formula; space group; case; theory; remark; calculated minimum direct band gap [eV]; experiment
CaSeO4 (calcium selenate); No. 180; -; DFT (LDA); -; 2.938; -
TiO2 (titania); No. 225; using the HfO2 cell parameters; DFT (LDA); -; 1.450; unstrained TiO2 (anatase, I41/amd): smallest direct gap 3.5 eV
W3MoS4Se4; No. 6; -; GFN1-xTB (tight binding); -; 1.555; -
GeSi2N4; No. 11; -; HSE06@PBE; -; 5.597; -
hafnium tin oxide HfSnO4; No. 166; P = 2.5 GPa; DFT-PBEsol; -; 2.820; -
Ta2O5 (tantala); No. 139; -; r2SCANh; -; 2.864; Ta2O5 (Amm2): band gap 4.0 eV (powder, diffuse reflectance)
zinc indium aluminum oxide Zn3InAlO6; No. 160; uniaxial [0001] strain of +2%; PBEsol+U; -; 1.714; -
Al4P2AsSb; Cm; -; PBE0@PBE; -; 2.187; -
Th3P4-type hafnium(IV) nitride; -; -; DFT-PBE; -; 1.034; band gap 1.8 eV (at an unstated temperature, by x-ray absorption and emission)
alpha-quartz silicon dioxide; -; -; PBE0; -; 8.585; SiO2 (P42/mnm): optical gap 8.75 eV (single crystal, 290 K, optical absorption threshold)
alpha-cesium lead trichloride; -; +1.6% (111) biaxial strain, out-of-plane dimension fixed; GW (G0W0@PBE); -; 3.337; -
ordered Si0.5Ge0.5; No. 8; uniaxial [100] strain of +1.5%; HSE06@PBE; doubtful: the step to a band edge, which was taken from another method's bands, may not hold here; 0.875; -
Mg3SSeTe; No. 156; -; MS2; -; 2.028; -
orthorhombic CsPbBr3; Pnma; -; PBE0@PBE; -; 4.499; -
BiTeCl (bismuth telluride chloride); No. 186; -; PBE+D3(BJ); -; 1.208; band gap 0.77 eV (an absorption edge that doping may raise slightly, at 5 K, by infrared transmission, on thin flakes)
AlTaO4 (aluminium tantalate); No. 36; P = 10 GPa; DFT-r2SCAN; -; 3.459; -